Q: What does PBE give for yttrium niobate (YNbO₄) (I4̄m2, No. 119) (biaxial ε∥ = +1.2%, (100) plane)?
A: The calculated band gap is 1.82 eV.
In experiments on unstrained YNbO4 (monoclinic fergusonite, C2/c), the band gap is 4.55 eV (powder, UV-vis diffuse reflectance).

Q: What does PBE give for Ga2O3 (Pbcn)?
A: The volume is 9.8 Å³ per atom.
Experiment gives Ga2O3 (C2/m) a volume of 10.44 Å³/atom (273 K, diffraction).